hexagonal SrS (strontium sulfide) (P6$_{3}$/mmc) by PET-OMAD-S+D3(BJ) (machine-learned potential) → volume 25.9 Å³/atom; vs experiment: SrS (Fm-3m): volume = 27.27 Å³/atom (diffraction)
rhombohedral CsLi$_{2}$LaI$_{6}$ (R3) by GGA-PBEsol → bulk modulus 13 GPa
Nb5MoCN5 (P3m1) by r2SCAN+rVV10 → density of states within about 0.4 eV of the Fermi level 0.241 states/eV per atom
tetragonal TaPt$_{8}$ (I4/mmm) by r2SCAN-L → volume 15.8 Å³/atom
MoP4 (C2/m) by r²SCAN → energy of formation -0.33 eV/atom
trigonal TlSbTeO$_{6}$ (P312), biaxial ε$_{∥}$ = -2%, (0001) plane by HSEsol → calculated smallest direct gap 3.565 eV
L21 MnFe$_{2}$Si, +0.75% uniaxial strain parallel to [001] by HSE06 (remark: doubtful) → lowest optical phonon at the zone centre (negative if imaginary) -440.1 cm⁻¹
trigonal AlIn$_{3}$O$_{4}$F$_{4}$ (P3m1) by LDA → calculated band gap 1.42 eV
tetragonal Mn$_{3}$CoNi$_{2}$ (P4/mmm) by HSE06 → density of states within about 0.4 eV of the Fermi level 0.308 states/eV per atom, spin polarisation near the Fermi level -29.14 %, largest spin moment on one atom 3.922 μB
cubic Nb$_{3}$W (Fm-3m) by PET-MAD-S 1.6 (machine-learned potential) → shear modulus (Hill average) 28.82 GPa, Young's modulus (Hill average) 80.89 GPa, elastic constant C11 176.1 GPa, elastic constant C12 121.3 GPa, elastic constant C44 29.83 GPa, Poisson's ratio (Hill average) 0.403
Ba3OS2 (P-3m1), +2.4% uniaxial strain along [1-100] by B1WC → calculated band gap 3.00 eV
monoclinic Ru$_{4}$As$_{6}$BiP (Cm) by HSE06 → energy of formation -0.50 eV/atom
trigonal CaAg$_{2}$Se$_{2}$ (P-3m1) by r2SCAN+SOC → mean electron mass 0.14 m_e
orthorhombic W$_{2}$Cr$_{3}$Mo (Amm2) by GGA-PBEsol → density of states within about 0.4 eV of the Fermi level 0.720 states/eV per atom, shear modulus (Hill average) 127.1 GPa, Young's modulus (Hill average) 332.4 GPa, highest zone-centre vibration of the computed cell 321.3 cm⁻¹, energy of mixing from WCr2 and WMo2 in the I4/mmm structure 33.72 meV/atom, Poisson's ratio (Hill average) 0.308
monoclinic Mg$_{2}$HfTaN$_{4}$ (P2/m) by SCAN (remark: doubtful: it includes the strain energy of another functional's geometry) → energy of formation -1.50 eV/atom
monoclinic Ag$_{3}$Cd$_{2}$BiO$_{6}$ (C2/m), biaxial ε$_{∥}$ = -3%, (010) plane by MACE-MPA-0 (machine-learned potential) → energy relative to the unstrained cell 15.37 meV/atom, mean in-plane stress, positive in tension -4.950 GPa
MgGeSe2 (P63mc), on the lattice of MgGeS2 by DSH → calculated band gap 1.56 eV
monoclinic Zr$_{3}$TiZn$_{2}$N$_{2}$ (Pm) by r2SCAN+rVV10 → volume 15.1 Å³/atom
tetragonal ZrIr$_{2}$Li (P4/mmm) by MACE-MPA-0 (machine-learned potential) → volume 15.4 Å³/atom
trigonal Cd$_{3}$Sn$_{3}$S$_{2}$Se$_{4}$ (P-3m1) by HSE06 (remark: doubtful: it includes the strain energy of another functional's geometry) → energy of formation -0.48 eV/atom
MnP-type nickel germanide, +1% uniaxial strain parallel to [001] by HSEsol → density of states within about 0.2 eV of the Fermi level 0.195 states/eV per atom, energy relative to the unstrained cell 0.413 meV/atom, uniaxial stress, positive in tension 1.255 GPa
orthorhombic Nb$_{3}$W$_{5}$ (Pmm2) by AM05 → density of states within about 0.2 eV of the Fermi level 0.783 states/eV per atom
Lu2NBi (P4/nmm) by r²SCAN → energy of formation -1.44 eV/atom
monoclinic Ge$_{2}$SnTe$_{4}$ (C2/m) by LDA (remark: doubtful: it includes the strain energy of another functional's geometry) → energy of formation -0.08 eV/atom